DFT results

Within GGA-PBEsol, O3-NaRhO2 [R-3m] (remark: without LO-TO splitting) is found to have a highest Γ-point phonon frequency of 516 cm⁻¹.

Within GGA-PBEsol, VWCN [#156] (remark: without LO-TO splitting) is found to have a highest Γ-point phonon frequency of 732 cm⁻¹.

Li₃As [#194] (+3% uniaxial deformation along [0001]) was studied in PET-OMat-S (machine-learned potential), where its elastic strain energy equals 3.913 meV/atom and its applied uniaxial stress (σ > 0 for tension) equals 2.427 GPa.

MgAl₂O₄ spinel [#227] was studied in PET-MAD-S 1.6 (machine-learned potential), where its mean phonon thermal conductivity κph at a temperature of 300 K equals 33.24 W/(m·K) and its orientation-averaged phonon thermal conductivity at room temperature for isotopically pure material equals 33.71 W/(m·K). As measured, MgAl2O4 (Fd-3m) has a thermal conductivity of 14.6 W/(m K) (spinel, 298 K).

Within GGA-PBEsol, ordered Sc₀.₅In₀.₅N [#115] (under biaxial strain of +1% in the (001) plane) is found to have a bulk elastic modulus of 137 GPa.

B1 PbTe was studied in GGA-PBE, where its bulk elastic modulus equals 39 GPa. In the lab, PbTe (Fm-3m) shows a bulk modulus of 45.6 GPa (rock salt, 0 K, ultrasonic wave velocity in single crystal).

Within PET-MAD-S 1.6 (machine-learned potential), C15 LaRh2 [Fd-3m] is found to have a volume of 19 Å^3/atom. When it is measured, the volume is 18.49 Å³/atom (diffraction).

ZnSiN₂ [#160] was studied in GGA-PBEsol, where its single-crystal elastic constant C13 equals 97.34 GPa, its single-crystal elastic constant C33 equals 371.3 GPa, its single-crystal elastic constant C44 equals 76.83 GPa, its Voigt-Reuss-Hill Poisson ratio ν_VRH equals 0.287, its longitudinal wave velocity of the polycrystalline aggregate equals 8.017 km/s and its S-wave velocity of the polycrystalline material equals 4.384 km/s.

Within PBE0, rock-salt CaTe is found to have a theoretical minimum direct energy gap of 4.181 eV.

AlBPSb [P3m1] (+1.6% uniaxial strain along [0001]) was studied in GGA-PBEsol, where its single-crystal elastic constant C33 equals 208.8 GPa, its single-crystal elastic constant C44 equals 41.75 GPa, its elastic strain energy equals 3.216 meV/atom, its applied uniaxial stress (σ > 0 for tension) equals 3.327 GPa, its Voigt-Reuss-Hill Poisson ratio ν_VRH equals 0.221 and its longitudinal wave velocity of the polycrystalline aggregate equals 6.350 km/s.

Within GGA-PBEsol, MgZnSSe [Pmm2] (+2.4% biaxial strain in the (010) plane) is found to have a theoretical band gap of 1.8 eV.

Within PBEsol on HSE06 bands+SOC, zinc-blende AlAs (2 GPa) is found to have an orientation-averaged electron mobility at room temperature of 507.2 cm²/(V s) and a p-type carrier mobility at room temperature (orientational average) of 198.4 cm²/(V s). Experimentally, AlAs (F-43m) at ambient pressure has a hole mobility of 100 cm²/(V s) (300 K). Experimentally, AlAs (zincblende, F-43m) at ambient pressure has an electron mobility of 280 cm²/(V s) (300 K).